{"formula": "WBeB", "sg": "Pnma", "xc": "DFT-PBE", "E_f [eV atom⁻¹]": -0.31}
{"formula": "CsAlI4", "sg": "I41/a", "xc": "r²SCAN+rVV10", "crystallographic density D_x [g/cm³]": 3.93, "signed distance to the hull of all other phases (positive above) [meV/atom]": 46, "cohesive energy [eV atom⁻¹]": 2.86}
{"formula": "YZr3Si4", "sg": "Pmma", "xc": "DFT-r2SCAN", "total magnetic moment per atom [μ_B/atom]": 0.00}
{"formula": "Zr2Fe3Be", "sg": "P63/mmc", "case": "double counting: fixed, kelvin: 600", "xc": "PBEsol+DMFT at 600 K with a fixed double counting, paramagnetic", "DMFT-calculated electronic gap of the paramagnet [eV]": 0.0, "m*/m_band (DMFT)": 2.3, "Sommerfeld parameter γ per f.u. in dynamical mean-field theory (DMFT) [mJ/(mol K²)]": 91.5, "largest PM-state long-lived site magnetic moment along one axis calculated with DMFT [Bohr magnetons]": 0.9, "largest DMFT instantaneous on-site magnetic moment (z component) [Bohr magnetons]": 1.99}
{"formula": "SbTeI", "sg": "P-4m2", "observed": "SbTeI (C2/m): formation enthalpy -55.9 kJ/mol (at 298 K, by electromotive force measurements)", "xc": "r²SCAN+D4", "E_f [eV atom⁻¹]": -0.21}
{"formula": "Co5Fe4Ge3O16", "sg": "C2", "xc": "DFT-r2SCAN", "E_f [eV atom⁻¹]": -1.49}
{"formula": "Rb2FeCl6", "sg": "Fm-3m", "xc": "r²SCAN+U", "total magnetic moment per atom [μ_B/atom]": 0.44}
{"formula": "BaBi2O6", "sg": "P-31m", "observed": "optical gap 1.93 eV (diffuse reflectance), optical gap 2.6 eV (diffuse reflectance)", "xc": "DFT-HSE06", "computed E_g^dir [eV]": 2.89, "bandgap calculated with spin–orbit coupling (SOC) [eV]": 2.88}
{"formula": "YRhGe2", "sg": "Immm", "xc": "DFT-r2SCAN", "total magnetic moment per atom [μ_B/atom]": 0.00}
{"formula": "Fe2UO6", "sg": "P-31c", "xc": "DFT-r2SCAN", "max. atomic moment [Bohr magnetons]": 3.87, "volume magnetization μ_0M [T]": 0.00, "energy advantage of parallel spin alignment over the best alternative arrangement [meV per magnetic atom]": -220}
{"formula": "K2Pd2Sn", "sg": "P-3m1", "xc": "DFT-r2SCAN", "total magnetic moment per atom [μ_B/atom]": 0.00}
{"formula": "Mg2SiO4", "sg": "Cmc21", "observed": "Mg2SiO4 (Pnma): volume 10.37 Å³/atom (diffraction)", "xc": "r²SCAN0", "volume per atom [Å3/atom]": 8.5}
{"formula": "ordered Mg0.8Zn0.2O", "sg": "I4/m", "xc": "DFT-r2SCAN", "E_f [eV atom⁻¹]": -2.69}
{"formula": "ScAl(BO3)2", "sg": "R-3", "xc": "DFT-PBE", "E_f [eV atom⁻¹]": -2.85}
{"formula": "LiAuO2", "sg": "C2/m", "xc": "DFT-HSE06", "computed E_g^dir [eV]": 3.40}
{"formula": "Ba2TiReO6", "sg": "Fm-3m", "case": "transition: Néel", "xc": "r²SCAN fit to orders, Monte Carlo", "Néel temperature from energy mapping [K]": 139}